Calculated properties

We ran mBEEF on Ir2AgCu3Al2 (space group R3m) and found that its density of states within about 0.2 eV of the Fermi energy is 0.418 states/eV per atom.

When PtCu3 (space group Pmm2) (-1% uniaxial strain along [010]) is calculated with TASK, the density of states within about 0.2 eV of the Fermi energy is 0.294 states/eV per atom and the average vF is 7.166 10⁵ m/s.

When CaTi2O4 (space group Cmcm) (+0.5% biaxial strain in the (001) plane) is calculated with DFT (PBEsol), the density of states within about 0.4 eV of the Fermi energy is 0.425 states/eV per atom, the strain energy is 0.557 meV/atom and the direction-averaged in-plane stress σip (positive for tension) is 1.738 GPa.

When V6GaN (space group R-3) is calculated with r2SCAN meta-GGA, the theoretical density is 6.423 g/cm³, the nearest-neighbor distance averaged over all atoms is 2.059 Å, the a-axis length is 7.250 Å, the unit-cell parameter c is 6.634 Å and the mean radius of the first coordination shell around the vanadium site is 1.977 Å.

We ran LDA (VWN) on Ir5Co (space group Cmmm) and found that its density of states within about 0.2 eV of the Fermi energy is 1.080 states/eV per atom.

When C6H8Al2O4 (space group P-1) (at 4.5 GPa) is calculated with HSE06+D3(BJ), the calculated band gap is 3.44 eV.

When TiTa2Mo (space group Immm) is calculated with WC (remark: doubtful: it includes the strain energy of another functional's geometry), the E_f is -0.06 eV atom⁻¹.

When YCuAl4Ge2 (space group R-3m) is calculated with DFT (PBEsol) (remark: without LO-TO splitting), the highest-frequency Γ mode without LO–TO splitting is 311 1/cm.

We ran r2SCAN meta-GGA on Ca2CdZnSe4 (space group Pmm2) and found that its median energy of optical transitions is 5.619 eV and its energy per atom referenced to the I-42m atomic arrangement is 6.190 meV/atom.

When MgYIr4 (space group F-43m) is calculated with DFT (PBEsol), the min. optical phonon freq. at Γ (imag. as negative) is 41.73 1/cm.

We ran DFT (PBEsol) on InAl3N4 (space group Pm) (+2% biaxial strain in the (001) plane) and found that its distance from aluminum to the furthest atom in its first coordination sphere is 1.974 Å and its ε⊥ (normal to the (001) plane) is -1.362 %.

We ran r2SCAN meta-GGA on Fe7Al2 (space group P-3m1) (at 5 GPa) and found that its density of states within about 0.2 eV of the Fermi energy is 0.511 states/eV per atom, its DOS spin polarization near EF is -27.42 % and its largest atomic spin magnetic moment is 2.507 μB.

When LiYbAg2Sb2 (space group P-3m1) (+3% biaxial strain in the (0001) plane) is calculated with r2SCAN meta-GGA, the direction-averaged in-plane stress σip (positive for tension) is 3.207 GPa.

We ran r2SCAN meta-GGA on Sn2MnTe4 (space group C2/m) (spins up-up-down) and found that its density of states within about 0.4 eV of the Fermi energy is 0.414 states/eV per atom, its DOS spin polarization near EF is 0.92 %, its largest atomic spin magnetic moment is 4.179 μB and its relative total energy (ferromagnetic start = 0) is -3.215 meV per Mn atom.

When Ni6InGaN (space group I-4m2) is calculated with LAK, the calculated band gap is 0.00 eV.

When MnHgBr2 (space group C2/m) (on the lattice of MnHgCl2) is calculated with DFT (PBEsol), the magnetic moment per atom is 0.00 Bohr magnetons per atom.

When MnS2 (space group P-3m1) (+3.6% biaxial strain in the (0001) plane) is calculated with r2SCAN+rVV10, the volume per atom is 18.6 Å3/atom. Experimentally, unstrained MnS2 (Pa-3) has a volume of 18.76 Å³/atom (diffraction).

When Pd5Ni (space group C2/m) is calculated with DFT (PBEsol), the avg. NN distance at the Ni site (12 neighbors) is 2.701 Å.

We ran DFT (PBEsol) on stannite Ag2ZnSiSe4 (-1.5% biaxial strain in the (001) plane) and found that its strain energy is 2.069 meV/atom and its direction-averaged in-plane stress σip (positive for tension) is -0.884 GPa.

We ran SevenNet-0 (machine-learned potential) on RhCoAl (space group Fmmm) (remark: doubtful: it relaxed to a cell whose proportions differ from the given one's by over 8%; without LO-TO splitting) and found that its highest-frequency Γ mode without LO–TO splitting is 402 1/cm.

We ran DFT (PBEsol) on Pt4S (space group P-421c) (at 2.5 GPa) and found that its calculated band gap is 0.00 eV.

We ran r2SCAN meta-GGA on Ag4Cu3Al (space group I4/mmm) (+3.6% uniaxial strain along [001]) and found that its a-axis length is 3.900 Å, its unit-cell parameter c is 15.66 Å, its theoretical density is 9.052 g/cm³, its nearest-neighbor distance averaged over all atoms is 2.741 Å, its shortest Ag–neighbor distance in the first coordination shell is 2.736 Å and its distance from silver to the furthest atom in its first coordination sphere is 2.782 Å.

We ran rev-vdW-DF2 on NbSnPt2S8 (space group C2/m) and found that its density of states within about 0.4 eV of the Fermi energy is 0.219 states/eV per atom.

When CsCrTe2 (space group R3m) (at 1.5 GPa) is calculated with MN15, the largest atomic spin magnetic moment is 3.681 μB.

When Sr2Cr2O5 (space group Pmmm) is calculated with DFT (PBEsol), the magnetic moment per atom is 0.53 Bohr magnetons per atom.

When TaNb2WTe8 (space group Imm2) is calculated with rev-vdW-DF2, the volume per atom is 26.1 Å3/atom.

When FeCo4Pt (space group P6/mmm) is calculated with EAM (force field), the elastic stiffness coefficient c44 is 32.40 GPa, the ν_VRH is 0.363, the polycrystalline longitudinal sound velocity is 5.009 km s⁻¹, the polycrystalline transverse sound velocity is 2.320 km s⁻¹ and the elastic Debye temperature θD is 344.2 K.

We ran HSE03 on CsCN5O2 (space group Cc) and found that its calculated lowest direct bandgap is 4.194 eV.

When PtPdSi4 (space group R-3m) is calculated with DFT (PBEsol), the E_f is -0.37 eV atom⁻¹.

We ran DFT (PBEsol) on MnFe3Ni8 (space group Fmmm) (+3% shear strain between [001] and [010]) and found that its magnetic moment per atom is 1.32 Bohr magnetons per atom.

When GaSCl (space group Amm2) (-0.75% biaxial strain in the (001) plane) is calculated with SCAN+rVV10, the CBM effective mass is 0.31 m0.

We ran HSE06 hybrid DFT on SbAuF6 (space group Fm-3m) and found that its calculated lowest direct bandgap is 1.861 eV.